Compound; Symmetry; System; Method; Result; lab value
NaNbO3; I41; -; DFT (r2SCAN); average volume per atom 16.1 Å3/atom; NaNbO3 (Pbcm): volume 11.88 Å³/atom (diffraction)
monoclinic K2ZnSb2Te5; P2_1/m, No. 11; -; HSEsol; net magnetization 0.00 Bohr magnetons per atom; -
monoclinic barium tungsten sulfide (Ba2WS5); P2_1/c, No. 14; -; DFT (r2SCAN); E_f -1.54 eV atom⁻¹; -
triclinic potassium lithium tin nitride (K4LiSn2N3); P1, No. 1; -; DFT (r2SCAN); average volume per atom 27.9 Å3/atom; -
PbMnZrO5; C2/m; -; r²SCAN+U+rVV10; average volume per atom 13.4 Å3/atom; -
K2Mg3SiAs4; C222; -; r²SCAN+rVV10; "mass per unit volume 3.12 g/cm³; energy relative to competing phases 10 meV atom⁻¹; E_coh 3.11 eV atom⁻¹"; -
orthorhombic thorium nickel carbide (Th2NiC); Cmcm, No. 63; -; DFT (r2SCAN); theoretical band-gap energy 0.00 eV; -
monoclinic Ti2VCoZnSi; Pc, No. 7; -; DFT (r2SCAN); average volume per atom 13.7 Å3/atom; -
Y2Ge; Imma; -; DFT (r2SCAN); E_f -0.78 eV atom⁻¹; -
orthorhombic scandium niobium fluoride (ScNbF7); Imma, No. 74; -; r²SCAN+rVV10; E_f -3.67 eV atom⁻¹; -
Mn2CuGa; Fm-3m; (100) surface; DFT (r2SCAN); specific surface energy 1.75 J/m2; -
Pb3Os2O8; P2/m; (11-1) surface; DFT (r2SCAN); specific surface energy 0.30 J/m2; -
monoclinic copper manganese tin oxide (Cu2MnSnO4); C2/m, No. 12; start: HSE06; DFT (HSE06); Eg (HSE06 starting point for G₀W₀) 1.73 eV; -
monoclinic tin niobium oxide (Sn2Nb2O5); P2_1/c, No. 14; -; r²SCAN+rVV10; E_f -2.19 eV atom⁻¹; -
orthorhombic Mg3CoU2Ru3SbO20; Cmm2, No. 35; -; DFT (r2SCAN); E_f -2.14 eV atom⁻¹; -
monoclinic strontium fluorotitanate; P2/c, No. 13; -; DFT (r2SCAN); average volume per atom 14.0 Å3/atom; -